{"compound": "As3 P1 S12 Zr2", "space_group": "Pm", "method": "PBE0@PBE", "theoretical band gap [eV]": 2.59}
{"compound": "Mg1 Zn1", "space_group": "P-6m2", "system": "+1.5% biaxial strain in the (0001) plane, other dimensions held", "method": "r2SCAN meta-GGA", "theoretical band gap [eV]": 0.00, "experiment": "unstrained Mg1 Zn1 (oP4 (AuCd type), Pmma): band gap = 0 eV (a metal, no gap)"}
{"compound": "rhombohedral perovskite BiAlO3", "method": "HSE06@PBE", "theoretical band gap [eV]": 4.20}
{"compound": "Al2 S1 Se1", "space_group": "P-6m2", "system": "+2.25% biaxial strain in the (0001) plane", "method": "DFT-LDA", "theoretical band gap [eV]": 1.02}
{"compound": "Ge1 Sb2 Te4", "system": "freestanding sheet", "method": "HSEsol", "theoretical band gap [eV]": 0.60}
{"compound": "Mo1 S3 Se1 Ta1", "space_group": "P3m1", "system": "+1% biaxial strain in the (0001) plane", "method": "rev-vdW-DF2", "theoretical band gap [eV]": 0.00}
{"compound": "Hf1 S2 Se2 Sn1", "system": "freestanding sheet, +3% biaxial strain in its plane", "method": "DFT (PBE)", "theoretical band gap [eV]": 0.00}
{"compound": "Ca1 Cl6 Sr2", "space_group": "I4/mmm", "method": "DFT (PBE)", "theoretical band gap [eV]": 4.13}
{"compound": "Al1 Ga3 Sb4", "space_group": "Amm2", "system": "at 1.5 GPa", "method": "HSE06@PBE", "theoretical band gap [eV]": 1.00}
{"compound": "Mg3ZnO4", "space_group": "Cmmm", "method": "PBE0", "theoretical band gap [eV]": 5.96}
{"compound": "Mo1 S4 Ti1", "space_group": "Pm", "method": "DFT-LDA", "theoretical band gap [eV]": 0.00}
{"compound": "O5 Sb1 Ta1", "space_group": "Pm", "method": "GW (G₀W₀@PBE)", "theoretical band gap [eV]": 3.28}
{"compound": "Pt4 S3 Se4 Te1", "space_group": "Pm", "system": "+1% biaxial strain in the (001) plane", "method": "rev-vdW-DF2", "remark": "doubtful: the gap is so narrow that the bands may be crossed or inverted", "theoretical band gap [eV]": 0.14}
{"compound": "B1 P1", "space_group": "Fmm2", "method": "GFN1-xTB (tight binding)", "theoretical band gap [eV]": 0.42, "experiment": "B1 P1 (adamantine, F-43m): band gap = 2.0 eV (300 K)"}
{"compound": "2H-GaAs", "method": "GW (G₀W₀@LDA)", "theoretical band gap [eV]": 0.96, "experiment": "GaAs (cubic, F-43m): band gap = 1.35 eV"}
{"compound": "C4 Ge1 Si3", "space_group": "P3m1", "system": "at 5 GPa", "method": "revPBE", "theoretical band gap [eV]": 1.18}
{"compound": "Cr1 Mg2 Mo1 O8", "space_group": "Amm2", "system": "-1.5% uniaxial strain along [100]", "method": "HSE06 hybrid DFT", "remark": "doubtful: the run may have ended in a false, metastable or unconverged electronic or spin state", "theoretical band gap [eV]": 3.90}
{"compound": "HfNb3O8", "space_group": "Immm", "system": "at 3 GPa", "method": "r2SCAN meta-GGA", "theoretical band gap [eV]": 0.00}
{"compound": "AlB3N4", "space_group": "P-6m2", "system": "at 4 GPa", "method": "DFT-LDA", "theoretical band gap [eV]": 3.28}
{"compound": "Ge1 O6 Sn1 Zn2", "space_group": "R3", "system": "+2% uniaxial strain along [0001], other dimensions held", "method": "mBJ", "theoretical band gap [eV]": 3.78}
{"compound": "Nb1 O4 Sc1", "space_group": "Pmn2_1", "system": "-3% uniaxial strain along [001], other dimensions held", "method": "DFT (PBE)", "theoretical band gap [eV]": 2.38, "experiment": "unstrained Nb1 O4 Sc1 (monoclinic wolframite-type, P2/c): band gap = 4.8 eV (powder, UV-vis diffuse reflectance)"}
{"compound": "MgZn2O3", "space_group": "P3m1", "system": "+1.5% biaxial strain in the (0001) plane", "method": "PBE0@PBE", "theoretical band gap [eV]": 3.61, "experiment": "MgZn2O3 (alloy, P63mc): band gap = 3.99 eV (film, optical transmission)"}
{"compound": "Cd2AsCl", "space_group": "P3m1", "system": "+2% uniaxial strain along [0001]", "method": "B3LYP", "theoretical band gap [eV]": 0.00}
{"compound": "tetragonal WO3", "space_group": "P4/nmm", "method": "WC", "theoretical band gap [eV]": 0.55, "experiment": "WO3 (phase not stated): band gap = 2.8 eV (indirect, approximate)"}